Formula, Space group, Functional, Remark, Result, lab value
W2Co2CuAl3, Pmmm, EAM (force field), doubtful: it relaxed to a cell whose proportions differ from the given one's by over 8%, shear modulus (Hill average) 38.52 GPa; Young's modulus (Hill average) 106.1 GPa; Poisson's ratio (Hill average) 0.377; longitudinal speed of sound in a polycrystal 4.678 km/s; transverse speed of sound in a polycrystal 2.079 km/s; elastic Debye temperature 285.3 K, -
indium copper gallium oxide (InCu₂GaO₄), "P3̄m1, #164", DFT-PBEsol, -, shear modulus (Hill average) 43.65 GPa; Young's modulus (Hill average) 119.1 GPa; elastic constant C11 188.5 GPa; elastic constant C12 86.54 GPa; elastic constant C13 111.2 GPa, -
InBPSb, R3m, DFT (r2SCAN), -, shear modulus (Hill average) 49.35 GPa; Young's modulus (Hill average) 121.9 GPa; elastic constant C11 144.9 GPa; elastic constant C12 39.05 GPa; elastic constant C13 34.36 GPa, -
antifluorite Rb₂O, "Fm3̄m, #225", CHGNet 0.3.0 (machine-learned potential), -, shear modulus (Hill average) 2.70 GPa; Young's modulus (Hill average) 7.98 GPa; elastic constant C11 67.75 GPa; elastic constant C12 45.79 GPa; elastic constant C44 0.46 GPa; Poisson's ratio (Hill average) 0.475, -
HfZrGe₂O₈, "I4̄m2, #119", SevenNet-0+D3(BJ) (machine-learned potential), -, shear modulus (Hill average) 80.93 GPa; Young's modulus (Hill average) 213.8 GPa; elastic constant C11 354.4 GPa; elastic constant C12 85.80 GPa; elastic constant C13 129.2 GPa; elastic constant C33 408.1 GPa, -
intermetallic CoPtAl₂, "Pmc2₁, #26", PET-OMat-S (machine-learned potential), -, shear modulus (Hill average) 52.34 GPa; Young's modulus (Hill average) 140.5 GPa; Poisson's ratio (Hill average) 0.342; longitudinal speed of sound in a polycrystal 4.884 km/s; transverse speed of sound in a polycrystal 2.392 km/s; elastic Debye temperature 332.1 K, -
MgY₄P₄O, "P4̄3m, #215", MACE-MPA-0 (machine-learned potential), -, shear modulus (Hill average) 31.44 GPa; Young's modulus (Hill average) 82.41 GPa; elastic constant C11 84.19 GPa; elastic constant C12 66.67 GPa; elastic constant C44 68.35 GPa, -
indium antimonide (InSb), -, DFT-PBE, -, shear modulus (Hill average) 19.07 GPa; Young's modulus (Hill average) 48.76 GPa; elastic constant C11 53.76 GPa; elastic constant C12 28.18 GPa; elastic constant C44 24.92 GPa; Poisson's ratio (Hill average) 0.279, "shear modulus 22.1 GPa (isotropic average of measured elastic constants), Young's modulus 61.9 GPa (zincblende, isotropic polycrystal average), C11 69.18 GPa (zincblende, extrapolated to 0 K from 4.2 K, at 10 MHz, ultrasound), C12 36.49 GPa (single crystal, 298 K), C44 31.3 GPa, Poisson's ratio 0.27 (sphalerite)"